crystal, space group, system, measured, method, remark, result
ZrTiSi4, F222, "(110) surface, 8.6 Å film", -, DFT-PBEsol, -, work function Φ 4.1 eV
wurtzite CdO, "P6_3mc, no. 186", -, CdO (Fm-3m): volume = 12.95 Å³/atom (diffraction), DFT-PBEsol, -, average volume per atom 16 Å³ per atom
zinc blende Si0.5Ge0.5(110) surface, "F-43m, no. 216", "5.9 Å film, hydrogen-capped", "Si0.5Ge0.5 (alloy, amorphous): optical gap = 1.43 eV (film, hydrogenated a-Si,Ge:H, about 50 at.% Ge, magnetron sputtered, Tauc plot)", DFT-PBE, -, calculated band gap 1.5 eV
CaZrSb2, R-3m, "(11-20) surface, 8.4 Å film", -, DFT-PBE, -, EA 3.9 eV
InTe, P-6m2, "sheet, 1 layer", -, SCAN, -, valence band maximum below the vacuum level 5.6 eV
KYS2, R-3m, "(11-20) surface, 10.1 Å film", -, HSE06@PBE, -, valence band maximum below the vacuum level 5.1 eV
Ti2Hf2N4BrCl3, "Pm, no. 6", -, -, PBE+D3(BJ), doubtful, effective mass of electrons 0.52 m_0
CsAuSe, Cmcm, "neutral Cs vacancy, 24-atom cell, from the pure elements", -, TPSS, doubtful: it includes the strain energy of another functional's geometry, defect formation energy 2.6 eV